According to SevenNet-l3i5 (machine-learned potential), Ti substituting for Hf (3-fold site) in Hf4SeS in P-6m2 (1 in 16) has a ΔE_sub of 0.20 eV.
At the HSEsol level, IrRhCoAl₃ in P4mm shows a density of states within about 0.2 eV of the Fermi energy of 0.217 states/eV per atom, a spin polarization around the Fermi energy of 35.28 % and a largest on-site spin moment of 1.190 μ_B.
At the DFT (r2SCAN) level, Al-site vanadium (11-fold site) in Pt₂Al₃ in P-3m1 (1 out of 27) (remark: doubtful) shows a mean distance between the dopant and its 11 nearest neighbours of 2.808 Å.
At the DFT (LDA) level, Mo-site Se (Se_Mo) in MoAs₂ in C2/m (1 out of 12) shows a density of states within about 0.4 eV of the Fermi energy of 0.429 states/eV per atom.
At the DFT (r2SCAN) level, LaRu2GeSi in I4mm shows a unit cell dimension a of 4.263 Å, a lattice constant c of 10.08 Å, a density of 8.008 g/cm3, a mean nearest-neighbour (NN) spacing of 2.563 Å and a shortest interatomic contact of 2.367 Å.
At the hybrid DFT (HSE06) level, Fe substituting for Ru (site 3 of 3) in MgY6Ru5 in C2/m (1 in 10) (remark: doubtful: it includes the strain energy of another functional's geometry) shows a ΔE_sub of 0.86 eV.
According to DFT (r2SCAN), a (010)-oriented film of La₂C₂O (approximately 9 Å thick, indexed in the unit cell of the ordered structure) has an E_vac − EF of 2.02 eV.
According to r2SCAN+rVV10, Ir₂CoAl₄(0001) surface in R-3m (thickness t = 13.3 Å) has an E_vac − EF of 4.57 eV.
At the DD-r2SCANH level, Lu₂S₂Te in Immm shows a calculated width of the largest electronic gap close to EF of 2.821 eV and a calculated energy of the lowest unoccupied state relative to the highest occupied state of 2.821 eV.
At the DFT-PBEsol level, YbMn2Ge2 in I4/mmm shows a largest on-site spin moment of 2.009 μ_B. As measured, it has an ordered moment of 3.03 μB (for Mn, at 10 K, by neutron diffraction, on a powder).
According to HISS, a sheet of As2S2Se in P21/c (2 layers) has an E_vac − E_CBM of 3.59 eV.
According to HSE12, HfCuZn(10-10) surface in P-62m (thickness t = 5.8 Å) has a calculated bandgap of 0.00 eV.
At the r2SCAN+rVV10 level, Se-site P (P_Se) (site 1 of 3) in Rb₂Sb₂SSe₃ in P1 (1 out of 12) shows a net spin magnetic moment per cell of 1 μ_B and a largest on-site spin moment of 0.287 μ_B.
According to vdW-DF3-opt2, Sn-site In (In_Sn) (site 1 of 2) in Ni₈AgCu₄Sn₃ in Pmmm (1 out of 6) has a density of states within about 0.4 eV of the Fermi energy of 0.478 states/eV per atom.
According to r2SCAN+rVV10, Ti₃PdNi₂(101) surface in P4/mmm (thickness t = 10.8 Å) has an E_surf of 2.36 J/m².
At the optB88-vdW level, ScGaAlInN₄ in Pm shows a V/N of 13.3 Å3/atom.
At the vdW-DF3-opt1 level, the (100) surface of Cs2PtH4 in P42/mnm (12.2 Å film) (remark: doubtful: it includes the strain energy of another functional's geometry) shows an E_surf of 0.24 J/m².
According to hybrid DFT (HSE06), BeCd4SSe4 in R3m has a V/N of 25.8 Å3/atom.
According to SOGGA, Zn₂WO₄(001) surface in C2/c (thickness t = 4.3 Å) (remark: doubtful: the cells may differ in a second way, such as a distortion that only some of them made, so their differences needn't come from the stated change) has an ionization potential of 5.17 eV.
At the DFT-PBEsol level, Y₈Pt₃PSe₄ in R-3m shows a density of states within about 0.4 eV of the Fermi energy of 0.626 states/eV per atom.
At the DFT (r2SCAN) level, Ba substituting for Sr in Sr2ScBiO6 in P21/c (1 in 8) shows a unit cell dimension a of 5.812 Å, a cell length b of 5.835 Å, a lattice constant c of 10.07 Å, a mean distance between the dopant and its 8 nearest neighbours of 2.805 Å and a change in cell volume per atom of 0.948 %.
At the DFT (r2SCAN) level, Nb₃Se₁₂I in P4/mnc shows a V/N of 28.5 Å3/atom. In experiments on it, the volume is 26.91 Å³/atom (diffraction).
According to hybrid DFT (HSE06), the (001) surface of BaMgS2 in Pnma (20.7 Å film) has a mean nearest-neighbour (NN) spacing of 2.602 Å, a film thickness (nucleus to nucleus) of 19.56 Å and a shortest interatomic contact of 2.377 Å.
According to DFT-PBEsol, Ba4ZnO in Cmcm has a ΔHf of -0.89 eV/atom.
According to rev-vdW-DF2, InGa5TeSe5 in Cm has a direction-averaged hole mass mh (harmonic mean) of 0.145 m_0.
At the DFT-PBEsol level, O-site N (N_O) (next to 2 Li and 1 Ta) in LiTaO₃ in Cmcm (1 out of 18) shows a net spin magnetic moment per cell of 1 μ_B and a largest on-site spin moment of 0.486 μ_B.
At the DFT (LDA) level, Sb substituting for S (site 3 of 3) in Mg2Pb2S3Se in Pm (1 in 12) shows a ΔE_sub of 2.89 eV.
According to DFT (LDA), Zn-site Re (Re_Zn) (site 3 of 5) in ZnS in Cm (1 out of 15) (remark: doubtful: the moment doesn't fit the electron count, so bands are partly filled on this k-mesh) has a net spin magnetic moment per cell of 0.607 μ_B and a largest on-site spin moment of 0.329 μ_B.
At the r2SCAN+rVV10 level, Mn-site Fe (Fe_Mn) (site 2 of 2) in Rb₂Mn₃O₄ in P-1 (1 out of 12) (remark: not the ground state) shows a ΔE_sub of 1.14 eV.
According to optB88-vdW, Au₃Ag₂In(001) surface in P2/m (thickness t = 12.8 Å) (remark: doubtful: it includes the strain energy of another functional's geometry) has an E_surf of 0.81 J/m².
According to BEEF-vdW, Cu-site vanadium in stannite Cu₂ZnSnS₄ (1 out of 8) (remark: doubtful: the moment doesn't fit the electron count, so bands are partly filled on this k-mesh) has a net spin magnetic moment per cell of 2.933 μ_B and a largest on-site spin moment of 2.296 μ_B.
According to DFT-PBEsol, a neutral Ni antisite on the Mn site (Ni_Mn) in MnFePd₃Ni₃ in P4mm (32-site supercell, all Δμ = 0 relative to the elemental phases) has a formation energy of 0.81 eV.